{"compound": "L10 NiCu", "space_group": "P4/mmm", "system": "(110) surface, 14.0 Å film", "method": "DFT-PBE", "remark": "doubtful", "mean density of states in a window of roughly ±0.2 eV centred on EF [states/eV per atom]": 1.356}
{"compound": "CoTiSi", "space_group": "Pnma", "system": "(0 0 1)-oriented surface, 10.4 Å thin film", "method": "RPBE", "remark": "doubtful: it includes the strain energy of another functional's geometry", "surface energy [J m⁻²]": 2.5}
{"compound": "TaNbSi4", "space_group": "P2", "system": "W substituting for Nb (site 1 of 2), 1 in 6", "method": "DFT-PBEsol", "energy of substitution [eV]": 0.9}
{"compound": "ordered Hg0.5Cd0.5S", "space_group": "Cm", "system": "copper atom occupying a cadmium lattice site (site 2 of 3), 1 out of 9", "method": "DFT (LDA)", "remark": "doubtful", "net magnetic moment of the simulation cell (spin only) [μB]": 0.299, "max. atomic spin moment ms [μB]": 0.097}
{"compound": "HgAg2Sr", "space_group": "Cmcm", "system": "(0 0 1)-oriented surface, 15.1 Å thin film", "method": "RPBE", "mean density of states in a window of roughly ±0.2 eV centred on EF [states/eV per atom]": 0.405}
{"compound": "Cd4RbAs3", "space_group": "R-3m", "system": "potassium atom occupying a rubidium lattice site, 1 out of 4", "method": "DFT-PBEsol", "unit-cell edge length a [Å]": 4.471, "unit-cell parameter c [Å]": 36.49, "⟨dNN⟩ (dopant site, 12-fold coordination) [Å]": 3.682, "relative variation of the volume per atom [%]": -0.653}
{"compound": "Sn2Si2GeC3", "space_group": "Fmm2", "method": "DFT-PBE", "average volume per atom [Å³/atom]": 16}
{"compound": "ordered GaTe0.25Se0.25S0.5", "space_group": "P3m1", "system": "neutral hydrogen interstitial defect, 32-atom supercell, elemental reference states", "method": "PBE+D3(BJ)", "E_f [eV]": 1.7}
{"compound": "ZrN", "space_group": "I4/mmm", "system": "neutral hydrogen interstitial defect, biaxially strained by +3% in the (001) plane, cell of 32 atoms", "method": "DFT-PBE", "max. displacement of host atoms [Å]": 0.155}
{"compound": "InI", "space_group": "Cmcm", "lab value": "volume 37.35 Å³/atom (diffraction)", "method": "DFT-PBEsol", "average volume per atom [Å³/atom]": 34}
{"compound": "Si4CGe3", "space_group": "Amm2", "system": "P substituting for C, 1 in 4", "method": "DFT-PBE", "mean density of states in a window of roughly ±0.4 eV centred on EF [states/eV per atom]": 0.128}
{"compound": "ordered Ga0.8Al0.2Sb", "space_group": "R3m", "system": "(11-20)-oriented surface, 4.4 Å thin film", "method": "r²SCAN+D3(BJ)", "electron affinity [eV]": 3.9}
{"compound": "h-MgO", "space_group": "P63/mmc", "system": "(10-10) surface, 9.1 Å film", "lab value": "MgO (phase not stated): surface energy 1.2 J/m² (single crystal, effective cleavage initiation energy, approximate mean, precracked and tested at 77 K, double-cantilever beam cleavage)", "method": "DFT-PBE", "surface energy [J m⁻²]": 1.1}
{"compound": "2H-WS2", "space_group": "P63/mmc", "system": "neutral S vacancy, 24-atom cell, S-rich", "method": "DFT (r2SCAN)", "remark": "doubtful: it includes the strain energy of another functional's geometry", "E_f [eV]": 3.3}
{"compound": "Cu3AgI4", "space_group": "P-43m", "method": "MACE-MPA-0 (machine-learned potential)", "Hill-averaged shear modulus GH [GPa]": 10.34, "modulus of elasticity (Hill average) [GPa]": 28.27, "highest Γ-point phonon frequency of the simulation cell [cm⁻¹]": 127.0, "formation energy referenced to the F-43m phases of CuI and AgI [meV atom⁻¹]": 10.37}
{"compound": "HfK4CS6", "space_group": "Imm2", "system": "(0 1 0)-oriented surface, 11.3 Å thin film", "method": "DFT-PBEsol", "electron affinity [eV]": 3.2}